When monoclinic MgCrO₄ in P2₁/c is calculated with PBEsol, the volume per atom is 24.2 Å³ per atom. As measured, MgCrO4 (Cmcm) has a volume of 11.78 Å³/atom (diffraction).
We ran WC on orthorhombic Ti₃NbPd₈ in Immm (remark: doubtful: it includes the strain energy of another functional's geometry) and found that its E_f is -0.59 eV/atom.
When In2GaAlP4 in P-4m2 is calculated with PBEsol, the volume per atom is 22.7 Å³ per atom.
We ran vdW-DF-cx on 3R-TaSe₂ and found that its calculated Eg is 0.00 eV. As measured, it has a band gap of 0 eV (a metal, no gap).